r2SCAN+rVV10, averaged at 300 K predicts that AuCrS2 (R-3m, #166) has a mean hole mass of 0.67 mₑ.

r2SCAN+rVV10 gives ZnIn2Br4 (P2_1, #4) (remark: without LO-TO splitting) a highest zone-center phonon frequency of 228 cm⁻¹.

r²SCAN gives PbMgTeO6 (P312, #149) a calculated band gap of 0.6 eV.

r²SCAN gives CaZnPb (P6_3mc, #186) a density of 6.98 g/cm³, an energy above competing phases of -12 meV/atom, a cohesive energy of 2.62 eV/atom and a states at Fermi level of 0.10 per eV per atom.

r2SCAN+rVV10 predicts that CaCl2-type CaBr2 (Pnnm) has a net magnetic moment of 0.0 μB per atom.

r²SCAN predicts that Zr2RuIrSb2 (P-4m2, #115) has a volume of 21 Å³ per atom.

HSE06+D3 gives InTeI (Cmc2_1, #36) a volume of 36 Å³ per atom. As measured, InTeI (P21/c) has a volume of 38.96 Å³/atom (diffraction).

an optimally tuned hybrid (PBE-based) predicts that BiGaO3 (R3c, #161) has a tuned share of exact exchange at short range of 20.8 % and a spread of the Wannier function that it's tuned on of 1.24 Å².

LDA predicts that InZrS2 (R3m, #160) (compare: mixture) has a volume in LDA of 20.72 Å³ per atom and a formation energy in LDA of -1.217 eV per atom.

r2SCAN+rVV10 predicts that NaMgBi (Cmc2_1, #36) has a formation energy of -0.5 eV per atom.

Boltzmann equation in PET-MAD, on a structure that the potential relaxed and DFT didn't predicts that ordered Ba0.5Sr0.5As (P-62m, #189) (temperature: 300) has a share of the lattice thermal conductivity that is tunnelling between modes at 300 K by the Boltzmann equation in a learned potential of 6 %, a share of the heat-carrying phonons' scattering that is by four-phonon collisions at 300 K by the Boltzmann equation in a learned potential of 6 % and a free path beyond which half of the heat is carried at 300 K by the Boltzmann equation in a learned potential of 17.8 nm.

r2SCAN+rVV10 gives Sr2GaNbO6 (I4/mmm, #139) a density of 5.90 g/cm³, an energy above competing phases of 12 meV/atom and a cohesive energy of 6.11 eV/atom.

r²SCAN gives Na4Ti11O24 (C2/m, #12) a volume of 12 Å³ per atom.

r2SCAN+D4 predicts that HgIBr (Pmmn, #59) has a mean electron effective mass of 0.25 electron masses.

the Wannier-Mott model (on r2SCAN's masses and permittivity) gives HgIn2S4 (Fd-3m, #227) a radius of the exciton by the Wannier-Mott model of 43.6 Å and a binding energy of the exciton by the Wannier-Mott model of 0.022 eV.

r²SCAN predicts that KCaF3 (Cmcm) (temperature: 300) has a share of the heat-carrying phonons' scattering that is by four-phonon collisions at 300 K by the Boltzmann equation in r2SCAN of 22 % and a free path beyond which half of the heat is carried at 300 K by the Boltzmann equation in r2SCAN of 4.0 nm.

HSE gives molybdomenite (PbSeO3) an electronic permittivity of 3.99, a lowest optical vibration at Γ of 49 cm⁻¹ and a highest vibration at Γ, with the longitudinal shift of 850 cm⁻¹.

HSE gives LaZn3N3 (P6_3/m, #176) a net magnetic moment of 0.0 μB per atom.

GGA-PBEsol gives Ca2InN (Cmcm) a density of 4.06 g/cm³ and a states at Fermi level of 0.31 per eV per atom. Experiment gives Ca2InN (orthorhombic) a density of 3.915 g/cm³ (single crystal, 160 K, X-ray density from lattice parameters).

GGA-PBEsol predicts that ScNiGa5 (P4/mmm) has a logarithmic mean energy of the phonons that couple of 16.3 meV, a London penetration depth without defects of 40 nm, a coherence length without defects of 3112 nm and a product of λ and the phonons' mean square energy of 150 meV².

r²SCAN gives Th2Zn17 (R-3m, #166) a density of 8.63 g/cm³, an energy above competing phases of -21 meV/atom, a cohesive energy of 2.20 eV/atom and a states at Fermi level of 0.21 per eV per atom.

r2SCAN+rVV10, from the optical spectrum gives Na3C (P-3, #147) (wavelength: 633, thickness: 10) a plasma energy of the free electrons of 4.90 eV.

r2SCAN+rVV10 gives Y2MgCBr4 (P-3m1, #164) (temperature: 300) a lattice thermal conductivity in r2SCAN with dispersion forces at 300 K in the best direction of 7.8 W/(m K), a mean lattice thermal conductivity with one isotope of each element at 300 K by the Boltzmann equation in r2SCAN of 5.48 W/(m K) and a free path beyond which half of the heat is carried at 300 K by the Boltzmann equation in r2SCAN of 23.4 nm.

r2SCAN+rVV10 predicts that MnS (P6_3/mmc, #194) has a volume of 17 Å³ per atom. As measured, MnS (F-43m) has a volume of 21.95 Å³/atom (diffraction).